First-principles data

SrZrNSF (P4/nmm); r²SCAN; bulk modulus B0: 82 GPa
NaCr5C9Se8 (C2/m); GGA-PBEsol; bulk modulus B0: 46 GPa
Ta4N5 (I4/m); r²SCAN; bulk modulus B0: 313 GPa
RuSbS (P21/c); r²SCAN+rVV10; bulk modulus B0: 148 GPa
WO2 (Pbcn); r²SCAN+U; bulk modulus B0: 254 GPa
Nb3V2Mn7 (P4/mmm); r²SCAN; bulk modulus B0: 113 GPa
CuCrO3 (Im-3); r²SCAN+U; bulk modulus B0: 228 GPa
cristobalite-type BPO4 (I-4); r²SCAN+rVV10; bulk modulus B0: 67 GPa [measured: bulk modulus 56 GPa (powder, high-pressure X-ray diffraction)]
SrPbAc2Ni2Ru2O12 (P-1); r²SCAN; bulk modulus B0: 161 GPa
NiTh4N3 (Cmcm); r²SCAN; bulk modulus B0: 149 GPa
ordered W0.25Mo0.75N2 (P-6m2); r²SCAN; bulk modulus B0: 357 GPa
MnFe6In5O18 (Pnnm); r²SCAN+U+rVV10; bulk modulus B0: 190 GPa
ScCuZnP2 (P3m1); r²SCAN; bulk modulus B0: 106 GPa
NiMo2O6 (C2/m); r²SCAN+U; bulk modulus B0: 155 GPa
Al2W3N6 (Cmcm); r²SCAN; bulk modulus B0: 228 GPa
LiZrNTe (P3m1); r²SCAN+rVV10; bulk modulus B0: 82 GPa
ZnTi5N6 (C2/m); r²SCAN; bulk modulus B0: 279 GPa
anatase-type ZrO2 (I41/amd); r²SCAN; bulk modulus B0: 185 GPa [measured: ZrO2 (phase not stated): bulk modulus 212 GPa]
ScVO4 (P2_1); r²SCAN; bulk modulus B0: 151 GPa [measured: ScVO4 (zircon, I41/amd): bulk modulus 178 GPa (300 K, high-pressure powder XRD)]
Ba4Be4Si19 (P42mc); r²SCAN; bulk modulus B0: 76 GPa
MgFe4O5 (P-1); r²SCAN+U; bulk modulus B0: 164 GPa [measured: Mg0.2Fe0.8O (alloy, NaCl-type cubic, Fm-3m): bulk modulus 148 GPa (300 K, hydrostatic static compression)]
NiCuCd2Zn2 (P4mm); r²SCAN+rVV10; bulk modulus B0: 106 GPa
V2Mn2Fe2GeSi4 (Ibam); r²SCAN; bulk modulus B0: 149 GPa
Li6Ni2CuN3 (R-3); GGA-PBEsol; bulk modulus B0: 81 GPa
ScHf3N4 (Pm-3m); r²SCAN; bulk modulus B0: 268 GPa
Be4ZrN4 (I4/m); r²SCAN; bulk modulus B0: 234 GPa
Fe4TlSb12 (Im-3); r²SCAN; bulk modulus B0: 71 GPa
NbNi2Pd9 (P-3m1); r²SCAN; bulk modulus B0: 187 GPa
SrAgAs (P63/mmc); r²SCAN+rVV10; bulk modulus B0: 58 GPa
BaGe2VO6 (C2/c); r²SCAN+U; bulk modulus B0: 104 GPa
Li2Mn2GeO5 (Cmc2_1); r²SCAN; bulk modulus B0: 79 GPa
LiCuIn2Te4 (I-4); r²SCAN+rVV10; bulk modulus B0: 38 GPa